Computed values

PBEsol on HSE06 bands with spin–orbit coupling gives Ti2N2O [I4/mmm] a direction-averaged μ_e at 300 K of 300.4 cm²/Vs, a μ_e in the basal plane at 300 K of 449.7 cm²/Vs, a c-axis component of the electron mobility tensor at 300 K of 1.833 cm²/Vs, an isotropically averaged hole mobility (T = 300 K) of 134.6 cm²/Vs, a μ_h (⊥ c, 300 K) of 201.0 cm²/Vs and a μ_h along c at 300 K of 1.850 cm²/Vs. PBEsol on HSE06 bands with spin–orbit coupling gives aluminium antimonide (under biaxial strain of -1% in the (111) plane) a direction-averaged μ_e at 300 K of 306.3 cm²/Vs, a 300 K electron mobility averaged within the strain plane of 261.4 cm²/Vs, an electron drift mobility at 300 K, perpendicular to the strain plane of 396.1 cm²/Vs, an isotropically averaged hole mobility (T = 300 K) of 846.5 cm²/Vs, a mean in-plane hole mobility at 300 K (plane of strain) of 1110 cm²/Vs and a μ_p normal to the strained plane at 300 K of 320.3 cm²/Vs. Experimentally, unstrained AlSb (F-43m) has a hole mobility of 0.042 m²/(V s) (300 K, pure). Experimentally, unstrained AlSb (cubic, F-43m) has an electron mobility of 200 cm²/(V s) (300 K). PBEsol on HSE06 bands with spin–orbit coupling predicts that KLiSe [P-6m2] has a direction-averaged μ_e at 300 K of 66.97 cm²/Vs, a μ_e in the basal plane at 300 K of 62.56 cm²/Vs and a c-axis component of the electron mobility tensor at 300 K of 75.79 cm²/Vs. PBEsol on HSE06 bands with spin–orbit coupling gives B2AsSb [R3m] (under biaxial strain of +0.8% in the (0001) plane) a direction-averaged μ_e at 300 K of 617.0 cm²/Vs, a 300 K electron mobility averaged within the strain plane of 646.4 cm²/Vs, an electron drift mobility at 300 K, perpendicular to the strain plane of 558.3 cm²/Vs and a mean in-plane hole mobility at 300 K (plane of strain) of 4363 cm²/Vs. PBEsol on HSE06 bands with spin–orbit coupling predicts that ZnAs2 [I4122] has a direction-averaged μ_e at 300 K of 654.8 cm²/Vs, a μ_e in the basal plane at 300 K of 480.7 cm²/Vs, a c-axis component of the electron mobility tensor at 300 K of 1003 cm²/Vs, an isotropically averaged hole mobility (T = 300 K) of 492.4 cm²/Vs, a μ_h (⊥ c, 300 K) of 373.6 cm²/Vs and a μ_h along c at 300 K of 730.2 cm²/Vs. As measured, ZnAs2 (P21/c) has a hole mobility of 50 cm²/(V s) (1e+16 carriers per cm³, 300 K) and a hole mobility of 50 cm²/(V s). As measured, ZnAs2 (monoclinic, P21/c) has an electron mobility of 500 cm²/(V s). PBEsol on HSE06 bands with spin–orbit coupling gives aluminium nitride [F-43m] a direction-averaged μ_e at 300 K of 630.3 cm²/Vs, an electron mobility along the stress direction at 300 K of 630.3 cm²/Vs, an average μ_e perpendicular to the stress direction at T = 300 K of 630.3 cm²/Vs, an isotropically averaged hole mobility (T = 300 K) of 27.31 cm²/Vs, a 300 K mobility of holes in the loading direction of 27.31 cm²/Vs and a 300 K mobility of holes averaged over directions perpendicular to the stress of 27.31 cm²/Vs. As measured, AlN (P63mc) has an electron mobility of 426 cm²/(V s). As measured, AlN (wurtzite, P63mc) has a hole mobility of 14 cm²/(V s) (300 K, intrinsic). PBEsol on HSE06 bands with spin–orbit coupling gives HfS3 [P21/m] (-4.5% uniaxial strain along [010]) a direction-averaged μ_e at 300 K of 100.3 cm²/Vs, an electron mobility along the stress direction at 300 K of 162.2 cm²/Vs, an average μ_e perpendicular to the stress direction at T = 300 K of 69.38 cm²/Vs, an isotropically averaged hole mobility (T = 300 K) of 48.71 cm²/Vs, a 300 K mobility of holes in the loading direction of 107.0 cm²/Vs and a 300 K mobility of holes averaged over directions perpendicular to the stress of 19.59 cm²/Vs. PBEsol on HSE06 bands with spin–orbit coupling gives zirconium disulphide [R-3m] (at 0.5 GPa) a direction-averaged μ_e at 300 K of 57.23 cm²/Vs, a μ_e in the basal plane at 300 K of 65.15 cm²/Vs, a c-axis component of the electron mobility tensor at 300 K of 41.40 cm²/Vs, an isotropically averaged hole mobility (T = 300 K) of 25.20 cm²/Vs, a μ_h (⊥ c, 300 K) of 11.71 cm²/Vs and a μ_h along c at 300 K of 52.18 cm²/Vs. In experiments on ZrS2 (C6 (CdI2 type), P-3m1), the electron mobility is 4.3 cm²/(V s) (single crystal, 1.1e+18 carriers per cm³, in the basal plane, 298 K, Hall mobility, n-type).